{"formula": "C20H17N3O3", "sg": "No. 1", "xc": "MACE-MPA-0+D3(BJ) (machine-learned potential)", "remark": "doubtful: it relaxed to a cell whose proportions differ from the given one's by over 8%", "volume [Å³ per atom]": 10.2, "expt.": "volume = 10.45 Å³/atom (293 K, diffraction)"}
{"formula": "TaNb6WC4", "sg": "No. 156", "case": "P = 4 GPa", "xc": "PET-OMat-S (machine-learned potential)", "volume [Å³ per atom]": 13.8}
{"formula": "C26H12F2N2O4", "sg": "No. 14", "xc": "r²SCAN+D3(BJ)-ATM", "volume [Å³ per atom]": 10.2, "expt.": "volume = 10.64 Å³/atom (295 K, diffraction)"}
{"formula": "Rb2LiCdF6", "sg": "No. 225", "case": "+1% biaxial strain parallel to (001)", "xc": "LDA", "volume [Å³ per atom]": 13.8}
{"formula": "MgLa2NiIn", "sg": "No. 123", "xc": "HSE12s", "volume [Å³ per atom]": 28.3}
{"formula": "TlPbGeO3F", "sg": "No. 187", "xc": "PBEsol", "volume [Å³ per atom]": 19.4}
{"formula": "Cs2ZrClBr5", "sg": "I4mm", "xc": "TPSSh", "volume [Å³ per atom]": 39.4}
{"formula": "Ta9Cu", "sg": "Cmmm", "xc": "PBEsol", "volume [Å³ per atom]": 17.1}
{"formula": "Mg3WPd12", "sg": "No. 123", "xc": "EAM (force field)", "volume [Å³ per atom]": 16.0}
{"formula": "lanthanum ferrite", "sg": "No. 74", "case": "+0.8% biaxial strain parallel to (001)", "xc": "HSE06", "volume [Å³ per atom]": 12.3, "expt.": "unstrained LaFeO3 (Pnma): volume = 12.11 Å³/atom (diffraction)"}
{"formula": "SnB2VO6", "sg": "No. 148", "case": "-1.6% uniaxial deformation along [0001]", "xc": "SevenNet-l3i5 (machine-learned potential)", "volume [Å³ per atom]": 11.0}
{"formula": "CsRbPtH4", "sg": "No. 119", "case": "+1% uniaxial deformation along [100]", "xc": "PBEsol", "volume [Å³ per atom]": 22.0}
{"formula": "Hf3NbO8", "sg": "No. 115", "xc": "rev-vdW-DF2", "remark": "doubtful: the cell isn't fully relaxed", "volume [Å³ per atom]": 10.9}
{"formula": "MnFeCo3Ni3", "sg": "No. 66", "case": "-2% biaxial strain parallel to (001)", "xc": "PBEsol", "volume [Å³ per atom]": 10.4}
{"formula": "SiC2N4", "sg": "Pn-3m", "case": "+3.6% biaxial strain in the (111) plane", "xc": "SevenNet-0 (machine-learned potential)", "volume [Å³ per atom]": 20.3}
{"formula": "Na2CuCl3", "sg": "No. 139", "xc": "SCAN", "volume [Å³ per atom]": 19.7}
{"formula": "YSc4Ir5", "sg": "No. 123", "case": "+0.8% biaxial strain parallel to (001)", "xc": "BEEF-vdW", "volume [Å³ per atom]": 17.7}
{"formula": "C6H12O2", "sg": "No. 2", "xc": "rVV10", "volume [Å³ per atom]": 8.2, "expt.": "volume = 8.85 Å³/atom (150 K, diffraction)"}
{"formula": "Bi3GaS3Te3", "sg": "No. 6", "case": "-1.2% biaxial strain parallel to (001)", "xc": "r²SCAN+rVV10", "volume [Å³ per atom]": 29.5}
{"formula": "Sn3PbTe4", "sg": "No. 221", "xc": "PBEsol", "volume [Å³ per atom]": 31.6}
{"formula": "TaCo3", "sg": "I4/mmm", "xc": "PET-OMat-S (machine-learned potential)", "volume [Å³ per atom]": 12.1, "expt.": "TaCo3 (Pm-3m): volume = 12.36 Å³/atom (diffraction)"}
{"formula": "Re4Fe2PdNi3", "sg": "P4mm", "xc": "MACE-MPA-0 (machine-learned potential)", "volume [Å³ per atom]": 13.1}
{"formula": "Li10SiP2Se12", "sg": "No. 105", "case": "+0.5% uniaxial deformation along [100]", "xc": "r2SCAN", "volume [Å³ per atom]": 22.5}
{"formula": "Sn4Se3Te", "sg": "No. 65", "case": "+2.4% biaxial strain parallel to (010)", "xc": "r2SCAN", "volume [Å³ per atom]": 29.8}